We ran LDA on MnTe [P63/mmc] and found that its average electron speed at the Fermi level is 3.288 10⁵ m/s and its highest spin magnetic moment among all atomic sites is 4.172 μ_B. As measured, it has an ordered moment of 5 μB (NiAs type, for Mn).
When CuInBi [I4mm] is calculated with LDA (remark: doubtful), the average electron speed at the Fermi level is 8.470 10⁵ m/s.
When SnSe [P42/mmc] (on the lattice of PtSe) is calculated with LDA, the average electron speed at the Fermi level is 6.712 10⁵ m/s.
When Pd2AgCu [Fm-3m] is calculated with GGA-PBE, the average electron speed at the Fermi level is 3.155 10⁵ m/s.
We ran GGA-PBE on AlCu [R-3m] (+1% biaxial strain in the (10-10) plane, other dimensions held) (remark: doubtful) and found that its average electron speed at the Fermi level is 7.670 10⁵ m/s.
When AgNiCuBi [P3m1] (on the lattice of AgAuCuBi) is calculated with WC (remark: doubtful), the average electron speed at the Fermi level is 5.656 10⁵ m/s.
When Li2PtZn [P4/mmm] is calculated with GGA-PBEsol (remark: doubtful), the average electron speed at the Fermi level is 4.902 10⁵ m/s.
We ran LDA on SnCdS2 [P4mm] and found that its average electron speed at the Fermi level is 3.770 10⁵ m/s.
We ran GGA-PBEsol on Ru2GeSi [P4/mmm] (remark: doubtful) and found that its average electron speed at the Fermi level is 7.752 10⁵ m/s.
We ran PBE+D3(BJ) on L12 Ag3In (+0.8% biaxial strain in the (111) plane) and found that its average electron speed at the Fermi level is 12.08 10⁵ m/s and its average in-plane normal stress (+ tensile, − compressive) is 0.711 GPa.
When L10 NiCu (-1.6% biaxial strain in the (001) plane) is calculated with GGA-PBE, the average electron speed at the Fermi level is 3.094 10⁵ m/s.
We ran GGA-PBE on ZnCu2 [I4/mmm] (on the lattice of MgCu2) (remark: doubtful) and found that its average electron speed at the Fermi level is 11.31 10⁵ m/s.
When ZrN [P63/mmc] (-1% biaxial strain in the (11-20) plane) is calculated with SCAN (remark: doubtful), the average electron speed at the Fermi level is 4.762 10⁵ m/s.
When L12 Ni3Fe [Pm-3m] is calculated with GGA-PBEsol (remark: doubtful), the average electron speed at the Fermi level is 3.184 10⁵ m/s.
When rock-salt HfN [Fm-3m] is calculated with optB88-vdW (remark: doubtful), the average electron speed at the Fermi level is 11.09 10⁵ m/s.
When TlGaBi2 [P-4m2] is calculated with LDA, the average electron speed at the Fermi level is 6.289 10⁵ m/s.
We ran GGA-PBE on Cr2CoPb [Fm-3m] (on the lattice of Cr2CoGa) and found that its average electron speed at the Fermi level is 2.068 10⁵ m/s.
We ran LDA on In2Bi [P6/mmm] and found that its average electron speed at the Fermi level is 9.105 10⁵ m/s.
When AuTlAsCl [P3m1] is calculated with optB88-vdW (remark: doubtful), the average electron speed at the Fermi level is 3.150 10⁵ m/s.
When L12 Ni3Mn is calculated with revTPSS (remark: doubtful), the average electron speed at the Fermi level is 2.754 10⁵ m/s.
We ran GGA-PBE on ZrAl2Sn [Pmm2] (+2% uniaxial strain along [100]) (remark: doubtful) and found that its average electron speed at the Fermi level is 4.703 10⁵ m/s.
When AuCu3-type YIn3 is calculated with PBE+SOC (remark: doubtful), the average electron speed at the Fermi level is 6.271 10⁵ m/s.
We ran MS2 on SiSn [P-3m1] and found that its average electron speed at the Fermi level is 4.757 10⁵ m/s.
When Sn2NTe [Pmm2] is calculated with LAK (remark: doubtful), the average electron speed at the Fermi level is 8.028 10⁵ m/s.
When 4H-Au is calculated with LDA (remark: doubtful), the average electron speed at the Fermi level is 13.53 10⁵ m/s.
We ran GGA-PBEsol on WC-type VN [P-6m2] and found that its average electron speed at the Fermi level is 2.524 10⁵ m/s and its energy relative to the rock-salt phase is -206.2 meV/atom.
We ran GGA-PBEsol on beta-MgPd3 [Pm-3m] (remark: doubtful) and found that its average electron speed at the Fermi level is 3.430 10⁵ m/s.
When Heusler Co2FeSi is calculated with LDA, the average electron speed at the Fermi level is 2.195 10⁵ m/s and the highest spin magnetic moment among all atomic sites is 2.503 μ_B. In experiments on it, the ordered moment is 2.6 μB (L2_1 full Heusler, for Fe, 300 K, XMCD at L2).
When InGaSeTe [P4mm] is calculated with optB86b-vdW, the average electron speed at the Fermi level is 7.970 10⁵ m/s.
When PbHgSeTe [R3m] is calculated with GGA-PBEsol, the average electron speed at the Fermi level is 5.117 10⁵ m/s.
We ran WC on Sn [Pm-3m] and found that its average electron speed at the Fermi level is 13.15 10⁵ m/s.
We ran MS2 on Sb2CuSn [Fm-3m] and found that its average electron speed at the Fermi level is 9.471 10⁵ m/s.